DFT results

[RPBE on r2SCAN geometries] NbSi2 (P6222): heat of formation = -0.53 eV per atom; vs observed: formation enthalpy -138 kJ/mol, or -0.477 eV/atom (298 K)
[RPBE on r2SCAN geometries] Mo3Si (Pm-3n): heat of formation = -0.31 eV per atom; vs observed: formation enthalpy -122 kJ/mol (molten-electrolyte EMF)